Simulation summary

When CoNi₂Cu (No. 187) (using the RuNi₂Cu cell parameters) is calculated with WC, the magnetic moment is 0.72 μB/atom.
When K2LiFe3F12 (C2/m) is calculated with PBE+U, the magnetic moment is 0.28 μB/atom.
In the lab, LaMnSi2 (Cmcm) shows a net moment of 0.45 μB/atom (extrapolated to infinite field, at 4.2 K, by magnetic measurements, on a polycrystal). We ran AM05 on LaMnSi2 (Cmcm) (-3% biaxial strain in the (100) plane, other dimensions held) and found that its magnetic moment is 0.43 μB/atom.
When barium iron tantalate (No. 123) is calculated with r2SCAN, the magnetic moment is 0.47 μB/atom.
We ran PBE+D3(BJ) on V₃ReS₈ (No. 187) (pressurized to 0.5 GPa) and found that its magnetic moment is 0.18 μB/atom.
We ran PBE+D3(BJ) on W₃VS₇Se (No. 156) and found that its magnetic moment is 0.06 μB/atom.
When Fe₃N₄ (No. 227) is calculated with r2SCAN, the magnetic moment is 0.16 μB/atom.
When CoCu₂In (No. 10) (using the CoCu₂Al cell parameters) is calculated with PBE, the magnetic moment is 0.00 μB/atom.